Calculated properties

According to DFT (r2SCAN), NaGeI3 in R3m has a volume per atom of 45 Å³/atom. According to SevenNet-l3i5 (machine-learned potential), SnSi4C5 in P3m1, No. 156 ((0001) biaxial strain, ε = -0.75%) has a volume per atom of 11 Å³/atom. According to PET-OMAD-S (machine-learned potential), ZrTaSiPt in Pmmm, No. 47 (at p = 12 GPa) has a volume per atom of 15 Å³/atom. At the DFT (PBEsol) level, PtNiSi2 in Pmn21, No. 31 (under uniaxial strain of -1% in the [010] direction) shows a volume per atom of 13 Å³/atom. According to DFT (LDA), RhCu3Al8 in C2, No. 5 ((001) biaxial strain, ε = -2.4%) has a volume per atom of 14 Å³/atom. According to DFT (PBEsol), CsTaS3 in P63mc, No. 186 has a volume per atom of 27 Å³/atom. According to DFT (r2SCAN), Ta3Nb3Si4 in Amm2, No. 38 ((001) biaxial strain, ε = -0.8%) has a volume per atom of 16 Å³/atom. When unstrained CrN (Fm-3m) is measured, the volume is 8.92 Å³/atom (diffraction). According to DFT (PBE), chromium(III) nitride in I4/mmm, No. 139 (under uniaxial strain of -1.6% in the [110] direction) has a volume per atom of 9 Å³/atom. According to PET-OMat-S+D3(BJ) (machine-learned potential), AlGa5N6 in P-6m2, No. 187 has a volume per atom of 16 Å³/atom. In experiments on GaN (P63mc), the volume is 11.52 Å³/atom (diffraction). At the DFT (PBEsol) level, gallium mononitride shows a volume per atom of 11 Å³/atom. At the DFT (PBEsol) level, Mn3CuO4 in R-3m, No. 166 shows a volume per atom of 10 Å³/atom. Experiment gives unstrained NaMnAs (P4/nmm) a volume of 20.87 Å³/atom (diffraction). At the DFT (LDA) level, NaMnAs in P4/nmm, No. 129 ((110) biaxial strain, ε = -2.4%) shows a volume per atom of 18 Å³/atom. When unstrained Ti (P63/mmc) is measured, the volume is 17.66 Å³/atom (diffraction). At the GFN1-xTB (tight binding) level, alpha-titanium (under uniaxial strain of +0.75% in the [0001] direction) shows a volume per atom of 18 Å³/atom. According to DFT (PBEsol), Sr2FeVO6 in P4/mmm, No. 123 (at p = 8 GPa) has a volume per atom of 11 Å³/atom. At the DFT (LDA) level, Ge5Sn3 in Pmm2, No. 25 shows a volume per atom of 26 Å³/atom. At the DFT (PBE) level, TiWO5 in Pmn21, No. 31 shows a volume per atom of 14 Å³/atom.